{"compound": "YPd", "space_group": "#63", "method": "DFT (PBEsol)", "DOS within ~0.2 eV of EF [states/eV per atom]": 0.664, "average Fermi velocity [10⁵ m/s]": 4.683, "direction-averaged Drude plasma frequency [eV]": 4.721, "direction-averaged ρλ [10⁻¹⁶ Ω m²]": 12.25}
{"compound": "FeCu2In4", "space_group": "I4/mmm", "method": "optB86b-vdW", "remark": "not the ground state", "DOS within ~0.2 eV of EF [states/eV per atom]": 0.619, "spin polarization near EF [%]": -57.55, "maximum site-projected spin moment [μB]": 1.681}
{"compound": "LuScSe2", "space_group": "R-3m", "method": "DFT (PBEsol)", "DOS within ~0.2 eV of EF [states/eV per atom]": 0.546, "average Fermi velocity [10⁵ m/s]": 6.308, "G_Hill [GPa]": 38.44, "VRH-averaged elastic modulus E [GPa]": 101.1, "single-crystal elastic constant C11 [GPa]": 142.9, "single-crystal elastic constant C12 [GPa]": 50.75}
{"compound": "WMoN", "space_group": "#129", "system": "lattice fixed to that of VMoN", "method": "r2SCAN meta-GGA", "DOS within ~0.2 eV of EF [states/eV per atom]": 0.434}
{"compound": "D03 Fe3Ga", "method": "WC", "DOS within ~0.2 eV of EF [states/eV per atom]": 1.018, "average Fermi velocity [10⁵ m/s]": 2.406, "spin polarization near EF [%]": -46.94, "maximum site-projected spin moment [μB]": 2.435, "experiment": "ordered moment = 1.7 μB (for Fe)"}
{"compound": "quaternary Heusler CrFeCoGe", "method": "MGGAC", "remark": "doubtful", "DOS within ~0.2 eV of EF [states/eV per atom]": 0.583, "average Fermi velocity [10⁵ m/s]": 2.824, "spin polarization near EF [%]": 47.13, "maximum site-projected spin moment [μB]": 2.859}
{"compound": "Ti2N (dititanium nitride)", "space_group": "#164", "method": "WC", "DOS within ~0.2 eV of EF [states/eV per atom]": 1.076, "average Fermi velocity [10⁵ m/s]": 2.119}
{"compound": "ZrTaNb2N4", "space_group": "#156", "method": "DFT (PBEsol)", "DOS within ~0.2 eV of EF [states/eV per atom]": 0.206, "G_Hill [GPa]": 200.7, "VRH-averaged elastic modulus E [GPa]": 499.3, "single-crystal elastic constant C11 [GPa]": 604.4, "single-crystal elastic constant C12 [GPa]": 199.3, "single-crystal elastic constant C13 [GPa]": 166.3}
{"compound": "La2AlSi2", "space_group": "#71", "method": "HSE06 hybrid DFT", "DOS within ~0.2 eV of EF [states/eV per atom]": 0.498, "G_Hill [GPa]": 53.46, "VRH-averaged elastic modulus E [GPa]": 129.6, "Hill-averaged Poisson ratio": 0.212, "longitudinal sound velocity vl (polycrystalline) [km s⁻¹]": 5.346, "transverse elastic wave velocity in the polycrystal [km s⁻¹]": 3.231}
{"compound": "CuAu2AsTe4", "space_group": "I-42m", "method": "rVV10", "DOS within ~0.2 eV of EF [states/eV per atom]": 0.504}
{"compound": "TiVP", "space_group": "#189", "method": "r2SCAN meta-GGA", "DOS within ~0.2 eV of EF [states/eV per atom]": 1.259}
{"compound": "L21 Ni2CuSb", "method": "DFT (PBEsol)", "DOS within ~0.2 eV of EF [states/eV per atom]": 0.499, "average Fermi velocity [10⁵ m/s]": 6.298, "direction-averaged Drude plasma frequency [eV]": 6.544, "direction-averaged ρλ [10⁻¹⁶ Ω m²]": 7.518}